First-principles data

Task: estimate the DFT-HSE06 result for Li5O(BO3) (P1).
Answer: calculated band gap 6.15 eV

Q: What does DFT-HSE06 give for Ba2CuTaO6 (Fm-3m)?
A: The calculated minimum direct band gap is 2.09 eV.

Task: estimate the a learned potential, which relaxed it where DFT didn't result for VO (vanadium monoxide) (C2/m).
Answer: volume after relaxation with a machine-learning potential only 9.77 Å³/atom, energy of formation from structural optimisation using only a machine-learning force field -2.130 eV per atom and energy above the convex hull after relaxation with a machine-learned potential alone 25 meV/atom

Q: What does DFT-PBE give for K4TeI2 (P4122) (compare: mixture)?
A: The volume per atom (PBE) is 57.24 Å³/atom and the formation energy ΔEf at the Perdew–Burke–Ernzerhof level is -1.236 eV per atom.

Q: What does DFT-r2SCAN give for BaCuSi2O6 (Han purple) (P4/mmm)?
A: The average volume per atom is 14.2 Å³/atom.
In the lab, BaCuSi2O6 (I41/acd) shows a volume of 14.07 Å³/atom (293 K, diffraction).

Q: What does DFT-r2SCAN give for V2Re (P-3m1)?
A: The magnetization M is 0.00 μB/atom.

Task: estimate the r²SCAN+U result for BaPbLaFeO6 (P21).
Answer: magnetization M 0.00 μB/atom

Q: What does DFT-r2SCAN give for YCuGe (P6_3/mmc)?
A: The crystal density is 6.51 g/cm³, the decomposition energy ΔEd (compound minus competing phases) is -60 meV/atom, the E_coh is 4.73 eV per atom and the Fermi-level density of states is 0.31 per eV per atom.

Task: estimate the DFT-PBE result for BaCaP2S6 (P-1).
Answer: crystal density 2.86 g/cm³ and E_coh 4.03 eV per atom

Task: estimate the DFT-r2SCAN result for MgCoNi (Cmcm).
Answer: crystal density 6.00 g/cm³, decomposition energy ΔEd (compound minus competing phases) 32 meV/atom, E_coh 3.76 eV per atom and Fermi-level density of states 0.60 per eV per atom

Q: What does r²SCAN+U fit to orders, Monte Carlo give for NiRhF6 (R-3)?
A: The TC from Jij fitted to energies of spin configurations is 55 K.

Q: What does DFT-PBE give for ZrTi2Nb (Pmmn)?
A: The average volume per atom is 18.9 Å³/atom.